{"formula": "Hf3Nb3C4", "sg": "#156", "xc": "MACE-MPA-0 (machine-learned potential)", "average volume per atom [A^3/atom]": 14}
{"formula": "Sb2AlAs3", "sg": "#119", "xc": "GGA-PBEsol", "average volume per atom [A^3/atom]": 28}
{"formula": "β′-MgAg", "xc": "PET-OMAD-S (machine-learned potential)", "bulk modulus B [GPa]": 67, "expt.": "bulk modulus 66.2 GPa (single crystal, 250 K, adiabatic)"}
{"formula": "InN", "xc": "rev-vdW-DF2", "elastic stiffness constant C44 [GPa]": 44.39, "ν_VRH": 0.319, "estimated Vickers hardness (empirical correlation) [GPa]": 7.658, "speed of sound (longitudinal, polycrystalline) [km s⁻¹]": 5.374, "speed of sound (shear waves, polycrystal) [km s⁻¹]": 2.769, "θ_D from elastic constants [K]": 365.0, "expt.": "nanoindentation hardness 8.8 GPa (295 K, nanoindentation on the basal faces), Debye temperature 660 K (calorimetric, fit over narrow temperature range, heat capacity Debye fit); InN (P63mc): C44 55 GPa (film, grazing-incidence inelastic x-ray scattering)"}
{"formula": "TaNbO5", "sg": "#31", "xc": "MACE-MPA-0 (machine-learned potential)", "average volume per atom [A^3/atom]": 14}
{"formula": "ferberite (FeWO4)", "case": "no spin", "xc": "LAK", "computed band gap E_g [eV]": 0.2}
{"formula": "cubic Ba2BiTaO6", "sg": "#225", "case": "+0.8% biaxial strain in the (001) plane", "xc": "PET-OMAD-S (machine-learned potential)", "average volume per atom [A^3/atom]": 16}
{"formula": "Ge2Sn", "sg": "#156", "xc": "DFT-LDA", "density of states N(E) averaged over approximately E_F ± 0.4 eV [states/eV per atom]": 0.152}
{"formula": "Sr2TiSnO6", "sg": "#87", "case": "+1% biaxial strain in the (001) plane", "xc": "GGA-PBEsol", "average volume per atom [A^3/atom]": 13}
{"formula": "ZnZrI6", "sg": "#146", "case": "+4.5% shear strain between [11-20] and [1-100]", "xc": "PBE+D3(BJ)", "remark": "doubtful", "electron effective mass [mₑ]": 0.65}
{"formula": "AlNbO4", "sg": "#115", "case": "at 6 GPa", "xc": "GGA-PBE", "remark": "doubtful", "hole eff. mass (directional harmonic avg.) [mₑ]": 1.057}
{"formula": "CGe2Si2", "sg": "R3m", "case": "at 1 GPa", "xc": "MACE-MPA-0 (machine-learned potential)", "average volume per atom [A^3/atom]": 17}